Calculated properties

[PBEsol] Nb3Cu2 (space group I4/mmm) (remark: doubtful: it relaxed to a cell whose proportions differ from the given one's by over 8%): mean density of states in a window of roughly ±0.4 eV centred on EF = 0.598 states/eV per atom
[r2SCAN] orthorhombic RhGeO4 (space group Cmmm, No. 65), uniaxial [010] strain of +1%: computed energy band gap = 0.00 eV
[r2SCAN] monoclinic SrZn2F6 (space group C2/m, No. 12), biaxially strained by -1.2% in the (001) plane: volume per atom = 14.5 Å3/atom
[TM] monoclinic Au2Ge2BiSb (space group Pm, No. 6): mean density of states in a window of roughly ±0.2 eV centred on EF = 0.453 states/eV per atom
[mBJ] tetragonal CsLiI2 (space group P4/nmm, No. 129), ε = +3% along [001], all other strain components zero: computed energy band gap = 4.91 eV
[r2SCAN+rVV10] orthorhombic MgPb2S2Se (space group Immm, No. 71): computed Eg (direct) = 1.633 eV
[SOGGA11] wurtzite gallium nitride (space group P63mc, No. 186), uniaxial [1-100] strain of -1.2%: volume per atom = 11.3 Å3/atom [measured: unstrained GaN (P63mc): volume 11.52 Å³/atom (diffraction)]
[rVV10] ZnCdAl2Br8 (space group P1): incompressibility = 13 GPa
[PBEsol] BiTiO3 (space group R-3c): enthalpy of formation = -2.11 eV/atom
[HSE06] tetragonal Ni2PtMn (space group P4/mmm, No. 123) (remark: without LO-TO splitting): highest Γ-point phonon frequency = 251 cm⁻¹
[r2SCAN] rhombohedral MgHg6Te7 (space group R3m, No. 160): lattice parameter a = 4.644 Å, c-axis length = 79.30 Å, ρ = 7.134 g/cm3, mean nearest-neighbour (NN) spacing = 2.836 Å
[RPA@r2SCAN] monoclinic RbTlTeSe4 (space group Cm, No. 8): enthalpy of formation = -0.48 eV/atom
[HSE06] tetragonal KLiCdSe2 (space group I-4m2, No. 119): computed Eg (direct) = 2.359 eV
[PET-OMat-S (machine-learned potential)] hexagonal YPd3Al2 (space group P6/mmm, No. 191): enthalpy of formation = -0.87 eV/atom
[r2SCAN+D3(BJ)] GeCu2O4 (space group C2/c), -1.2% uniaxial strain along [100]: magnetic moment per atom = 0.00 μB/atom
[PET-OMAD-S (machine-learned potential)] tetragonal In2SnPb (space group I-4m2, No. 119) (remark: doubtful: it relaxed to a cell whose proportions differ from the given one's by over 8%): volume per atom = 27.1 Å3/atom